Computed values

At the LDA level, the (100) face of NbTaAsP [Imm2] (film thickness 8.3 Å) shows an E_vac − EF of 4.88 eV. According to LDA, a neutral P-on-Al antisite (next to 2 As, 1 P and 1 Sb) in Al4PAs2Sb [Pmm2] (32-atom cell, from the pure elements) (remark: doubtful: it includes the strain energy of another functional's geometry) has a formation energy E_f of 2.53 eV. According to GGA-PBE, the (110) face of SnCs2Br2I4 [Imm2] (film thickness 6.9 Å) has a calculated bandgap of 0.91 eV. As measured, SnCs2Br2I4 (alloy, Fm-3m) has an optical gap of 1.4 eV (film, UV-vis-NIR absorption edge). At the GGA-PBEsol level, Bi on the Ge site (site 2 of 5) in ordered Ge2.5Si0.5N4 [Pm] (substitution level 1/10) (remark: doubtful) shows a calculated width of the largest electronic gap close to EF of 0.678 eV. At the non-SCC DFTB (tight binding) level, the (100) surface of SiO2 [I41/amd] (7.0 Å film) shows an E_surf of 0.81 J/m². In the lab, SiO2 (phase not stated) shows a mean surface energy of 0.287 J/m² (surface free energy in vacuo). At the GGA-PBEsol level, Pb on the In site in Al2GaInO6 [R3] (substitution level 1/4) shows a cell spin magnetic moment of 0.926 μB and a maximum spin magnetic moment on a single atom of 0.204 μB. At the GGA-PBEsol level, a (110) film of CdO (thickness ~9 Å, Cu replacing the outermost Cd atoms) shows an E_vac − EF of 5.70 eV. At the GGA-PBE level, the (001) surface of ReSi [P213] (7.1 Å film) shows an E_vac − EF of 4.75 eV. At the HSEsol level, a (100) film of AlKF4 (roughly 7 angstroms thick, using the ordered phase's crystallographic axes, outermost fluorine atoms replaced by hydrogen) shows a calculated lowest direct band-gap energy E_dir of 7.339 eV. At the r2SCAN+D3(BJ)-ATM level, ordered Hf0.5Zr0.5S2 [P2/m] shows a calculated lowest direct band-gap energy E_dir of 1.434 eV. According to GGA-PBE, the (001) face of ordered Hf0.5Ti0.5N [Pmmn] (film thickness 10.5 Å) has a calculated bandgap of 0.00 eV. At the PBE+D3(BJ) level, MoTaS4 [P-6m2] (biaxially strained by -1% in the (0001) plane) shows a unit cell dimension a of 3.194 angstrom and a lattice constant c of 12.03 angstrom.